Benchmark for Gd2BiO2 (I4/mmm)

### Lattice constant a
| source | value | notes |
|---|---|---|
| PBEsol | 3.871 Å | calculated |
| expt. | 3.918 Å | powder |